Q: What does MGGAC give for Ti5GaSi2 (I4/mcm)?
A: The density of states within about 0.4 eV of the Fermi level is 1.026 states/eV per atom.

Task: estimate the PBEsol result for a (110) film of Sr4Ca3 (about 10 Å thick ({110} on the underlying cubic axes), with Ba for the outermost Ca).
Answer: density of states within about 0.2 eV of the Fermi level 1.397 states/eV per atom

Task: estimate the HSE06 result for zinc diarsenide (Pna21, orthorhombic).
Answer: electron effective mass 0.43 electron masses
Measurements on ZnAs2 (monoclinic, P21/c) find an electron mass of 0.35 m_e.

Task: estimate the HSE06 result for AlSiP3(001) surface (Pnma, orthorhombic) (9.1 Å film).
Answer: ionization energy 5.6 eV

Q: What does HSE06 give for bcc vanadium(111) surface (3.4 Å film)?
A: The density of states within about 0.2 eV of the Fermi level is 0.537 states/eV per atom.

Task: estimate the r²SCAN result for a neutral V_Se center (next to 1 Ag) in CaLaAgSe3 (P21/m, monoclinic) (24-atom cell).
Answer: largest shift of a host atom 0.941 Å

Task: estimate the MS-B86bl result for a neutral Zr-on-Ti antisite in ZrTiN2 (I41/amd) (32-atom cell, from the pure elements) (remark: doubtful: it includes the strain energy of another functional's geometry).
Answer: formation energy 0.0 eV

Q: What does PBEsol give for La2Y3Pd2 (P-1, triclinic)?
A: The calculated band gap is 0.0 eV.

Q: What does PBEsol give for the (11-20) surface of ZnIn4P4S (R3m) (8.2 Å film)?
A: The electron affinity is 4.0 eV.

Q: What does MACE-MPA-0 (machine-learned potential) give for In7NiSe8 (Cm, monoclinic) (far pair) (remark: doubtful: it includes the strain energy of another functional's geometry)?
A: The interaction energy of the pair (negative for attraction) is -0.120 eV.

Task: estimate the HSE12s result for a neutral V_Ti center in copper titanate (P-1, triclinic) (30-atom cell) (remark: doubtful).
Answer: calculated widest gap near the Fermi level 1.578 eV

Task: estimate the r²SCAN0 result for a F_O center (4-fold site) in Na2SiTeO6 (R3, rhombohedral) (1 in 24).
Answer: calculated gap between filled and empty levels 2.861 eV, net spin moment of the cell 1 μB and largest spin moment on one atom 0.193 μB

Q: What does r²SCAN+SOC give for Zr substituting for Sr in SrNiSn3 (I4mm) (1 in 5) (remark: doubtful: it includes the strain energy of another functional's geometry)?
A: The substitution energy is 2.3 eV.

Task: estimate the HSE06 result for a neutral As vacancy (site 3 of 4) in In5Ga3As4Sb4 (P1) (32-atom cell, from the pure elements) (remark: doubtful: it includes the strain energy of another functional's geometry).
Answer: formation energy 2.2 eV

Q: What does r²SCAN give for Ba2Zr3O8 (C2/m, monoclinic)?
A: The volume is 17 Å³ per atom.

Q: What does r²SCAN give for ordered Ga0.75Al0.25P0.5Sb0.25As0.25 (P1, triclinic)?
A: The electron effective mass is 0.14 electron masses.

Task: estimate the MS1 result for ordered AgFeRh4Al0.5Ga1.5 (I4/mmm, tetragonal).
Answer: density of states within about 0.4 eV of the Fermi level 0.488 states/eV per atom, spin polarisation near the Fermi level -8.33 % and largest spin moment on one atom 3.322 μB

Task: estimate the PET-OMAD-S (machine-learned potential) result for a neutral Vac_Ti center in Ti2V11 (R-3m, rhombohedral) (52-atom cell, V-rich).
Answer: formation energy 3.4 eV

Q: What does rVV10 give for a sheet of InSe2 (C2/m) (3 layers) (remark: doubtful: the gap is so narrow that the bands may be crossed or inverted)?
A: The calculated band gap is 0.0 eV.

Q: What does HSE06 give for the (10-10) surface of ThNF (R-3m) (5.7 Å film)?
A: The calculated smallest direct gap is 1.771 eV.
Experiment gives bulk ThNF (R-3m) a band gap of 3.0 eV (approximate experimental value).

Q: What does PBEsol give for a Pt_Bi center in eulytite (bismuth orthosilicate) (1 in 8)?
A: The net spin moment of the cell is 1 μB and the largest spin moment on one atom is 0.466 μB.

Task: estimate the PBEsol result for a Mn_Ti center (site 1 of 2) in TaTi3C4 (Cmmm, orthorhombic) (1 in 12).
Answer: substitution energy 2.9 eV

Q: What does HSE06 give for TaW(311) surface (Fd-3m, cubic) (5.8 Å film)?
A: The density of states within about 0.2 eV of the Fermi level is 0.737 states/eV per atom.

Q: What does PET-OMAD-S (machine-learned potential) give for a neutral Mo-on-Zn antisite in MoRh2Zn (P4/mmm) (32-atom cell, from the pure elements)?
A: The formation energy is 1.1 eV.